monoclinic Sc2O3 [C2/m] / PBEsol / static dielectric constant: 20.1; vs observed: Sc2O3 (bixbyite, Ia-3): static permittivity = 14
triclinic C7H5NO5 [P-1], -0.8% equibiaxial strain in (100) / HSE06+D3 / lattice constant a: 5.132 Å / lattice constant b: 8.725 Å / lattice constant c: 9.220 Å / density: 1.719 g/cm³ / mean distance to the nearest neighbour: 1.151 Å / shortest distance from C to its first shell of neighbours: 1.078 Å; vs observed: C7H5NO5 (P-1): a = 5.123, b = 8.776, c = 9.268 Å (120 K, X-ray diffraction, on the paper's own axes)
Hg6TeSe5 [P1] / HSE06 (remark: doubtful: it includes the strain energy of another functional's geometry) / formation energy: -0.24 eV per atom
orthorhombic InS [Pnnm], under uniaxial strain of +1.5% in the [001] direction / r2SCAN / hole mass (harmonic mean over directions): 0.547 m_e / energy relative to the unstrained cell: 1.076 meV/atom / uniaxial stress, positive in tension: 0.922 GPa
orthorhombic Ti2NbVSi4 [Pmmm] / vdW-DF2 / formation energy: -0.14 eV per atom
trigonal SiSe2 [P-3m1], +2.25% (0001) biaxial strain, out-of-plane dimension fixed / rVV10 / energy relative to the unstrained cell: 11.45 meV/atom / mean in-plane stress, positive in tension: 3.522 GPa
trigonal BaAgAlF6 [P312], at p = 3 GPa / r2SCAN / change in volume: -5.034 %
tetragonal Zn4S2SeTe [I-42m] / PBEsol / hole mass (harmonic mean over directions): 0.262 m_e